First-principles data

We ran PET-OMAD-S (machine-learned potential) on defect chalcopyrite ZnIn₂Te₄ and found that its V/N is 32.7 Å^3/atom. When monoclinic HfO₂ (space group P2₁/c) is calculated with DFT (PBEsol), the V/N is 11.5 Å^3/atom. In the lab, it shows a volume of 11.53 Å³/atom (diffraction). We ran PET-MAD-S 1.6 (machine-learned potential) on InGaSb₂ (space group P3m1) and found that its V/N is 32.0 Å^3/atom. When fcc Cu is calculated with PET-OMat-S (machine-learned potential), the V/N is 11.8 Å^3/atom. In experiments on Cu (Fm-3m), the volume is 11.81 Å³/atom (diffraction). When CrF₃ (space group R3̄c) is calculated with DFT-LDA, the V/N is 10.4 Å^3/atom. We ran DFT (PBEsol) on RbK₅Cl₆ (space group C2/m) and found that its V/N is 30.9 Å^3/atom. When In₃PAs₂ (space group P3m1) is calculated with DFT (PBEsol), the V/N is 27.1 Å^3/atom. We ran PET-OMat-S (machine-learned potential) on Nb2WMo2 (space group R-3m) and found that its V/N is 16.8 Å^3/atom. We ran PET-OMAD-S (machine-learned potential) on Ga₂NAs (space group P3m1) and found that its V/N is 16.7 Å^3/atom. We ran bond-order (force field) on hexagonal CdTe and found that its V/N is 34.1 Å^3/atom. In the lab, CdTe (F-43m) shows a volume of 34.01 Å³/atom (diffraction). We ran SevenNet-l3i5 (machine-learned potential) on BaGaO₂F (space group P4/mmm) and found that its V/N is 13.5 Å^3/atom. When TiCoSi4 (space group Amm2) is calculated with MACE-MPA-0 (machine-learned potential), the V/N is 12.8 Å^3/atom. When Hf₂GeSi₃N₈ (space group Pm) is calculated with PET-MAD-S 1.6+D3(BJ) (machine-learned potential), the V/N is 12.3 Å^3/atom. When In2AlN3 (space group Cm) is calculated with PET-OMat-S (machine-learned potential), the V/N is 14.0 Å^3/atom. We ran MACE-MPA-0 (machine-learned potential) on Re₂MoO₉ (space group Cmmm) and found that its V/N is 15.3 Å^3/atom. When Ti₃MoCo₈ (space group P4̄m2) is calculated with DFT (PBEsol), the V/N is 11.8 Å^3/atom. When MoAlB MAB phase (space group Cmcm) is calculated with PET-OMAD-S (machine-learned potential), the V/N is 11.5 Å^3/atom. Experiment gives it a volume of 11.61 Å³/atom (diffraction). We ran r2SCAN meta-GGA on Ga₂AlSb₃ (space group P3m1) and found that its V/N is 29.1 Å^3/atom. When In4GaSb2As3 (space group Cm) is calculated with SevenNet-0 (machine-learned potential), the V/N is 31.0 Å^3/atom. We ran DFT (PBE) on Mg₄Ti₂SiGeO₁₂ (space group R3) and found that its V/N is 10.0 Å^3/atom. When CuPt-ordered InGaAs₂ is calculated with PET-OMat-S+D3(BJ) (machine-learned potential), the V/N is 25.8 Å^3/atom. When Sn3Se2S4 (space group P-1) is calculated with PBE+D3(BJ), the V/N is 23.6 Å^3/atom. We ran PBE+D3(BJ) on In₃P₂Sb (space group C222₁) and found that its V/N is 28.6 Å^3/atom. We ran DFT-LDA on PbSi₅Ge₃C₃ (space group Cm) and found that its V/N is 16.0 Å^3/atom. We ran DFT (PBEsol) on CdZnNF (space group P3m1) and found that its V/N is 14.7 Å^3/atom. When MnCo3 (space group Pmmm) is calculated with MEAM (force field), the V/N is 11.2 Å^3/atom. When M'-YTaO₄ (space group P2/c) is calculated with SevenNet-0 (machine-learned potential), the V/N is 12.7 Å^3/atom. Experiment gives it a volume of 12.25 Å³/atom (diffraction). We ran PET-OMat-S (machine-learned potential) on TaSiC₂ (space group P3m1) and found that its V/N is 12.4 Å^3/atom. We ran DFT (PBEsol) on MoB₄ (space group Immm) and found that its V/N is 8.4 Å^3/atom. We ran PET-OMat-S (machine-learned potential) on WGeSi (space group I4mm) and found that its V/N is 14.5 Å^3/atom. We ran MACE-MPA-0 (machine-learned potential) on InTe (space group P63/mmc) and found that its V/N is 31.6 Å^3/atom. Experimentally, InTe (Fm-3m) has a volume of 29.22 Å³/atom (diffraction). We ran DFT (PBEsol) on ZnTe (space group F4̄3m) and found that its V/N is 27.9 Å^3/atom. In experiments on it, the volume is 28.22 Å³/atom (diffraction).